PBE run on ordered Ga₀.₇₅Al₀.₂₅As (No. 38), -3% uniaxial strain along [001] finished: cell volume per atom = 23.6 Å3/atom
PBEsol run on Y2TaNbO8 (C2), -1.2% biaxial strain in the (010) plane finished: cell volume per atom = 11.9 Å3/atom
LDA run on ordered Sn₀.₅Ge₀.₅N (No. 46), -2.25% biaxial strain in the (001) plane, other dimensions held finished: hole conductivity effective mass (directional harmonic mean) = 0.574 m₀
PET-OMat-S (machine-learned potential) run on Nb₂NiCo₃ (No. 194) finished: cell volume per atom = 12.8 Å3/atom
PBE run on Sr₂ZrRuO₆ (No. 87) finished: density of states N(E) averaged over approximately E_F ± 0.4 eV = 0.287 states/eV per atom, spin polarization near the Fermi level = -73.45 %, largest local spin magnetic moment μ_spin = 1.408 μB
PBE run on SrZnSi₃ (No. 107) finished: formation enthalpy = -0.16 eV per atom
PBEsol run on ordered InSb₀.₈As₀.₂ (No. 160) finished: calculated E_gap = 0.00 eV
PET-OMat-S (machine-learned potential) run on half-Heusler LuNiSb finished: longitudinal wave speed c_L in a polycrystal = 4.453 km/s, S-wave velocity of the polycrystalline material = 2.654 km/s, Θ_D (elastic) = 320.1 K [measured: longitudinal speed of sound 4.5 km/s (polycrystal, 295 K, ultrasonic pulse measurement), transverse speed of sound 2.585 km/s (polycrystal, 295 K, ultrasonic pulse measurement)]
PBE run on Ni6GaAl (P4/mmm), +3% biaxial strain in the (001) plane finished: density of states N(E) averaged over approximately E_F ± 0.2 eV = 1.032 states/eV per atom, spin polarization near the Fermi level = -26.08 %, largest local spin magnetic moment μ_spin = 0.180 μB
LDA run on ilmenite TiFeO₃, -2.4% biaxial strain in the (0001) plane finished: density of states N(E) averaged over approximately E_F ± 0.2 eV = 0.364 states/eV per atom, spin polarization near the Fermi level = -100 %, largest local spin magnetic moment μ_spin = 3.612 μB, strain-induced change in total energy = 14.15 meV per atom, avg. in-plane stress (+ = tension) = -9.758 GPa [measured: unstrained TiFeO3 (R-3): ordered moment 4 μB (for Fe, approximate, neutron diffraction)]
MACE-MPA-0 (machine-learned potential) run on NaLaZr₂O₆ (No. 44) finished: relative total energy (P4/mmm phase taken as zero) = -37.68 meV per atom
MACE-MPA-0 (machine-learned potential) run on Zr₂SiN₄ (No. 227) (remark: without LO-TO splitting) finished: highest-frequency Γ mode without LO–TO splitting = 732 cm^-1
LDA run on ordered GaAs₀.₅Sb₀.₅ (No. 156), on the lattice of In2AsSb finished: frequency of the lowest Γ-point optical mode (negative values denote imaginary frequencies) = 53.68 cm^-1
PBE run on CuCrAsI (No. 160) finished: density of states N(E) averaged over approximately E_F ± 0.2 eV = 0.193 states/eV per atom, average Fermi velocity = 2.060 10⁵ m/s, spin polarization near the Fermi level = 99.84 %, largest local spin magnetic moment μ_spin = 3.120 μB
HSE06 run on Mo2SSe2Te (P3m1), +2.25% shear strain between [11-20] and [0001] finished: calculated lowest direct band-gap energy E_dir = 1.188 eV
GW (G0W0@PBE) run on ordered Sn₀.₅Si₀.₅O₂ (No. 216), on the lattice of TiSiO4 finished: calculated lowest direct band-gap energy E_dir = 6.795 eV